Formula, Symmetry, Case, Method, Result, experiment
L12 Fe3Pt, "Pm-3m, no. 221", -, "r2SCAN, with independent particles", film's extinction coefficient k at 365 nm 3.20; film's refractive index n at 365 nm 2.25, -
AgGaTeS, "Cc, no. 9", -, r2SCAN+rVV10, formation energy -0.43 eV/atom, -
Sr3CeS7, Imm2, -, r2SCAN+rVV10, bulk modulus 54 GPa, -
intermetallic Ti3Co5, "Im-3m, no. 229", -, r2SCAN meta-GGA, shear modulus 79 GPa; Young's modulus 204 GPa, -
TlBiSe2 (thallium bismuth selenide), "R-3m, no. 166", -, Boltzmann equation in r2SCAN, "mean width of the phonons, as a share of their frequency, at 300 K by the Boltzmann equation in r2SCAN 8.77 %", -
Ti5CN4, "R-3m, no. 166", -, r2SCAN+rVV10, formation energy -1.84 eV/atom, -
HfH2Te(10-11), "R3m, no. 160", -, r2SCAN+rVV10, surface energy 0.79 J/m2, -
hafnium tantalum carbide HfTaC2, "R-3m, no. 166", -, "the bands' velocities (r2SCAN, with PBEsol's spin-orbit correction)", "plasma energy in r2SCAN, with any correction for spin-orbit coupling 6.40 eV", -
SiSe2 (silicon diselenide), "P21/c, no. 14", -, HISS, computed band gap by HISS 3.53 eV; computed excess of the least direct gap over the band gap by HISS 0.00 eV, SiSe2 (phase not stated): band gap 2.4 eV
barium zirconium oxide BaZr5O11, "P21/c, no. 14", -, "HSE06, on the structure from r2SCANh", electronic permittivity in HSE06 3.82, -
strontium copper oxide Sr4Cu2O7, "P21/c, no. 14", -, r2SCAN+U, computed least direct gap 1.15 eV, -
intermetallic Zr4Ru, "I4/m, no. 87", -, r2SCAN meta-GGA, density 7.47 g/cm³; energy above competing phases 22 meV/atom; cohesive energy 6.08 eV/atom; states at Fermi level 1.11 per eV per atom, -
NbGeAs, P4/nmm, (001) surface, r2SCAN meta-GGA, surface energy 0.98 J/m2, -
intermetallic CaPtGa4, "Cmcm, no. 63", -, r2SCAN meta-GGA, volume 18.5 Å³/atom, -
ZnGa2O4 (zinc gallate), "Fd-3m, no. 227", temperature: 300, "Boltzmann equation in PET-MAD, on a structure that the potential relaxed and DFT didn't", share of the lattice thermal conductivity that is tunnelling between modes at 300 K by the Boltzmann equation in a learned potential 4.00 %; share of the heat-carrying phonons' scattering that is by four-phonon collisions at 300 K by the Boltzmann equation in a learned potential 4.0 %; free path beyond which half of the heat is carried at 300 K by the Boltzmann equation in a learned potential 115.8 nm; lattice thermal conductivity along a at 300 K by the Boltzmann equation in a learned potential 21.15 W/(m K); lattice thermal conductivity along b at 300 K by the Boltzmann equation in a learned potential 21.15 W/(m K); lattice thermal conductivity along c at 300 K by the Boltzmann equation in a learned potential 21.15 W/(m K), "thermal conductivity 19.46 W/(m K) (polycrystal, 295 K), thermal conductivity 22.9 W/(m K) (single crystal, 295 K, 2-omega method)"
Li6BaPt6, Immm, -, r2SCAN meta-GGA, computed band gap 0.00 eV, -